TiVN [P4/nmm] | r2SCAN meta-GGA | theoretical band gap: 0.00 eV
silicon monoselenide (SiSe) [Cmc2_1] | DD-RSH-CAM with spin-orbit coupling | theoretical band gap: 1.14 eV
Bi2Ge3O9 [P63/m] | HSE06 hybrid DFT | theoretical band gap: 4.53 eV
β-TaON [P21/c] | DD-r2SCANH with spin-orbit coupling | theoretical band gap: 3.22 eV; vs observed: band gap = 2.4 eV (powder, metal-loaded photocatalyst)
Au1 La1 O2 [R-3m] | HSE06 hybrid DFT | theoretical band gap: 3.72 eV
chalcopyrite magnesium germanium diarsenide | HSE06 hybrid DFT | theoretical band gap: 1.57 eV
MoSi2-type Ti2Pd | r2SCAN+rVV10 | theoretical band gap: 0.00 eV
ZnIn2GeN4 [I-42m] | HSE06 hybrid DFT | theoretical band gap: 1.54 eV
platinum sesquisulfide (Pt2S3) [R-3m] | r2SCAN+rVV10 | theoretical band gap: 0.00 eV
rock salt gallium(III) nitride [Fm-3m] | HSE06 hybrid DFT | theoretical band gap: 1.94 eV; vs observed: GaN (2H, P63mc): band gap = 3.39 eV (direct)
Pb1 Te2 [P-3m1] | optB86b-vdW | theoretical band gap: 0.00 eV
barium metaantimonate (BaSb2O6) [P-31m] | HSE06 hybrid DFT | theoretical band gap: 4.88 eV
spinel mercury chromite | HSE06 hybrid DFT | theoretical band gap: 2.40 eV
layered perovskite praseodymium dititanate | r2SCAN meta-GGA (remark: 4f levels left out) | theoretical band gap: 3.35 eV
Sn1 Te5 [P2/m] | optB86b-vdW | theoretical band gap: 0.00 eV
Ba3Sc2O5Br2 [I4/mmm] | HSE06+D3 | theoretical band gap: 5.24 eV
Al2WO6 [P42/mnm] | DD-RSH-CAM with spin-orbit coupling | theoretical band gap: 4.15 eV
Cs3 S3 Tm1 [C2/m] | HSE06 hybrid DFT (remark: 4f levels left out) | theoretical band gap: 3.47 eV
CaMg3Au2 [Pmc21] | r2SCAN meta-GGA | theoretical band gap: 0.00 eV
LiCaAl3N4 [I41/a] | HSE06 hybrid DFT | theoretical band gap: 4.27 eV
Au1 La1 Sb2 [P4/nmm] | r2SCAN meta-GGA | theoretical band gap: 0.00 eV; vs observed: band gap = 0 eV (a metal, no gap)
Ce1 O5 Te1 [C2/c] | HSE06 hybrid DFT | theoretical band gap: 3.15 eV
ZnTa2O6 [P42/mnm] | HSE06 hybrid DFT | theoretical band gap: 4.54 eV; vs observed: ZnTa2O6 (Pbcn): band gap = 4.36 eV
HoCu2Ge2 [I4/mmm] | r2SCAN+rVV10 (remark: 4f levels left out) | theoretical band gap: 0.00 eV
As1 Be1 Na1 [P6_3/mmc] | HSE06 hybrid DFT | theoretical band gap: 1.98 eV
Ca1 Cu4 P4 Pr2 [C2/m] | r2SCAN meta-GGA (remark: 4f levels left out) | theoretical band gap: 0.00 eV
Y3VO6 [Cmc21] | HSE06 hybrid DFT | theoretical band gap: 3.08 eV
As1 Cs1 O5 Ti1 [Pna2_1] | HSE06 hybrid DFT | theoretical band gap: 4.96 eV
Bi2NiO6 [P42/mnm] | HSE06 hybrid DFT | theoretical band gap: 0.44 eV
ordered Sr0.75Ca0.25TiO3 [C2] | HSE06 hybrid DFT | theoretical band gap: 3.60 eV
Ca2 Ni7 [R-3m] | r2SCAN meta-GGA | theoretical band gap: 0.00 eV
Cs2ThTe3 [C2/m] | HSE06 hybrid DFT | theoretical band gap: 2.69 eV